PBEsol predicts that LiVH4 (I41md) (remark: not the ground state) has a density of 2.179 g/cm³, a mean distance to the closest neighbouring atom of 1.736 Å, a length of lattice vector a of 5.566 Å, a lattice parameter c of 6.093 Å and an average distance from the H site to its 3 nearest neighbors of 1.810 Å. PBE+D3(BJ) gives GaS (P63/mmc) (NiAs-type starting geometry) an atomic volume of 17.8 Å³ per atom. PBE gives Mo3IrCuAl3 (P3m1) ((0001)-plane biaxial strain: +2%) an electronic density of states near the Fermi level (within about 0.2 eV) of 0.540 states/eV per atom, an E_strain of 12.11 meV per atom and an average in-plane normal stress (+ tensile, − compressive) of 5.828 GPa. LDA gives SnSiO4 (F-43m) an electron effective mass m* of 0.48 m_0. rev-vdW-DF2 predicts that SnZr2WTe8 (P3m1) has an atomic volume of 29.1 Å³ per atom. revPBE gives PdCo (R-3m) (remark: not the ground state) an atomic volume of 13.7 Å³ per atom. rVV10 predicts that Nb3Co3GeSi2 (P-6) has a formation enthalpy of -0.50 eV atom⁻¹. PBEsol gives Ti2AlAs3 (P-6m2) a formation enthalpy of -0.61 eV atom⁻¹. rSCAN gives MgSn5As4 (P-42m) (remark: doubtful: it includes the strain energy of another functional's geometry) a formation enthalpy of 0.14 eV atom⁻¹. SCAN gives wurtzite BP ((0001)-plane biaxial strain: +1%) (remark: without LO-TO splitting) a highest phonon wavenumber at q = 0 (without LO–TO splitting) of 807 cm⁻¹. As measured, unstrained BP (zinc blende, F-43m) has a highest zone-centre phonon of 794 cm⁻¹ (300 K, Raman scattering). LDA predicts that Sn4C3Ge (P3m1) (under uniaxial strain of +1.5% in the [0001] direction) has an electronic density of states near the Fermi level (within about 0.2 eV) of 0.268 states/eV per atom. PBE gives Ca2MoFeSi2 (P-4m2) (pressurized to 3 GPa) a net magnetic moment μ of 0.39 μB per atom.